| Formula | Symmetry | System | measured | Theory | Remark | Result |
|---|---|---|---|---|---|---|
| K2AgF4 | I4/mmm, no. 139 | (110) biaxial strain, ε = +0.75% | - | vdW-DF-C09 | - | electronic density of states near the Fermi level (within about 0.2 eV) 0.391 states/eV per atom; E_strain 0.304 meV per atom; direction-averaged in-plane stress σip (positive for tension) 0.398 GPa |
| TiSi2-type RuAl2 | - | under uniaxial strain of +2% in the [100] direction | - | DFT-PBEsol | - | calculated minimum direct band gap 1.183 eV |
| PtPd2NiSi4 | Pm, no. 6 | - | - | DFT (LDA) | doubtful: the k-mesh, or the interpolation on it, may be too coarse | electronic density of states near the Fermi level (within about 0.2 eV) 0.282 states/eV per atom |
| AlB3N4 | P3m1, no. 156 | (11-20) plane strained biaxially by +2%, remaining dimensions unchanged | - | DFT-PBE | - | harmonic mean of the directional hole effective masses 0.941 m_e; E_strain 12.72 meV per atom; direction-averaged in-plane stress σip (positive for tension) 14.77 GPa |
| ordered CdSe0.5Te0.5 | P3m1, no. 156 | - | - | DFT-PBE | - | enthalpy of formation -0.52 eV/atom |
| AgAl3 | P4/mmm, no. 123 | (001) biaxial strain, ε = -1% | - | EAM (force field) | without LO-TO splitting | highest phonon wavenumber at q = 0 (without LO–TO splitting) 284 cm⁻¹ |
| Pb3ZrTi2O9 | P4mm, no. 99 | under uniaxial strain of -0.5% in the [001] direction | - | DFT (LDA) | - | calculated band-gap energy 1.45 eV |
| Ga2AlAs2Sb | P3m1 | +1% uniaxial strain along [11-20] | - | DFT-PBEsol | without LO-TO splitting | highest phonon wavenumber at q = 0 (without LO–TO splitting) 329 cm⁻¹ |
| BiOBr | P4/nmm | on the lattice of BiOCl | - | DFT (LDA) | doubtful | harmonic mean of the directional hole effective masses 0.900 m_e |
| GeBiSbS4 | R3m | - | - | rVV10 | - | enthalpy of formation -0.39 eV/atom |
| Cd2Os2O7 | Fd-3m, no. 227 | under uniaxial strain of -2% in the [111] direction | - | PET-OMAD-S (machine-learned potential) | - | mean atomic volume 11.8 Å3/atom |
| PtHg2 | Fm-3m, no. 225 | - | PtHg2 (P4/mmm): volume = 21.33 Å³/atom (diffraction) | DFT (LDA) | - | mean atomic volume 21.1 Å3/atom |
| Zn2SnSiO6 | R3 | +3% biaxial strain in the (0001) plane, other dimensions held | - | optB88-vdW | - | harmonic mean of the directional hole effective masses 3.539 m_e |
| ordered Ge0.625Si0.375 | R3m, no. 160 | (0001) biaxial strain, ε = +3% | - | Tersoff (force field) | - | E_strain 22.54 meV per atom; direction-averaged in-plane stress σip (positive for tension) 5.311 GPa |
| Pb3Zr2TiO9 | Amm2, no. 38 | - | - | r²SCAN0 | doubtful: the step to a band edge, which was taken from another method's bands, may not hold here | calculated minimum direct band gap 5.106 eV |
| ordered Cd0.5Zn0.5O | R3m, no. 160 | - | - | PET-MAD-S 1.6+D3(BJ) (machine-learned potential) | without LO-TO splitting | highest phonon wavenumber at q = 0 (without LO–TO splitting) 588 cm⁻¹ |
| BaCdF4 | R-3m, no. 166 | - | - | DFT (r2SCAN) | - | electron band mass 0.53 m_e |
| ZrTiSi2 | Cmmm | - | - | DFT (r2SCAN) | - | electronic density of states near the Fermi level (within about 0.2 eV) 0.530 states/eV per atom |
| Ga2O3 | C2/c, no. 15 | at the lattice parameters of Ru2O3 | - | DFT-PBE | - | mean nearest-neighbour distance 1.939 angstrom; avg. NN distance at the Ga site (6 neighbors) 2.067 angstrom |
| La2PbSiO6 | I4/m, no. 87 | - | - | DFT-PBE | - | ρ_calc 7.314 g/cm^3; mean nearest-neighbour distance 1.999 angstrom; lattice constant a 5.798 angstrom; c lattice constant 8.228 angstrom; avg. NN distance at the Si site (6 neighbors) 1.818 angstrom |
| Ge2N2O | Cc | +1% uniaxial strain along [010], other dimensions held | - | optB86b-vdW | - | harmonic mean of the directional hole effective masses 1.868 m_e |
| Ca2TiCrO6 | P4/mmm, no. 123 | - | - | DFT-PBE | - | mean atomic volume 11.3 Å3/atom |
| B2NP | P-6m2, no. 187 | - | - | rVV10 | - | calculated band-gap energy 0.47 eV |
| ZrWO5 | I4mm, no. 107 | - | - | WC | doubtful | electron band mass 0.41 m_e |